Simulation summary

compound; symmetry; system; method; remark; result; experiment
BaSrZr2O6; Imm2; -1.2% uniaxial strain along [001]; DFT-r2SCAN; -; mean atomic volume 14.4 Å3/atom; -
B1 PbTe; -; -; DFT-r2SCAN; -; mean atomic volume 34.7 Å3/atom; volume 33.61 Å³/atom (298 K, diffraction)
tetragonal InGa₄; P4/nbm; -; r²SCAN+rVV10; doubtful: it includes the strain energy of another functional's geometry; formation energy 0.11 eV per atom; -
monoclinic Hf₂ZrTiO₈; Pm; uniaxially strained by +0.8% along [010]; DFT-PBEsol; -; mean atomic volume 11.1 Å3/atom; -
trigonal NaLi₂H₃; P3̄m1; uniaxially strained by +1% along [112̄0]; DFT-PBEsol; -; "ΔE vs. the undeformed cell 0.197 meV/atom; axial stress under uniaxial loading (tensile positive) 0.652 GPa"; -
rhombohedral ScBi₂GaO₆; R3; uniaxially strained by -0.5% along [0001]; DFT-PBEsol; -; "ΔE vs. the undeformed cell 0.190 meV/atom; axial stress under uniaxial loading (tensile positive) -0.661 GPa"; -
wurtzite InSb; P63mc; -; DFT-r2SCAN; without LO-TO splitting; ω_max(Γ) 176 cm^-1; InSb (F-43m): highest zone-centre phonon 184.8 cm⁻¹
trigonal Sn₃SSe₂; P3̄m1; -; DFT-PBE; -; mean atomic volume 26.9 Å3/atom; -
B-α CsSnI₃; -; -; DFT-PBEsol; -; mean atomic volume 46.7 Å3/atom; CsSnI3 (Pnma): volume 43.59 Å³/atom (300 K, diffraction)
hexagonal close-packed Ru; -; -; GFN1-xTB (tight binding); -; lowest zone-centre optic mode frequency (negative when imaginary) 158.8 cm^-1; -
Cu6NiO4; P21212; -; PBE+U; -; "a-axis length 6.730 Å; b 7.241 Å; c 5.485 Å"; -
orthorhombic InSc₃N₄; Pmm2; (001)-plane biaxial strain: +1%; MACE-MPA-0+D3(BJ) (machine-learned potential); -; "ΔE vs. the undeformed cell 1.836 meV/atom; mean biaxial stress (tension positive) 2.151 GPa"; -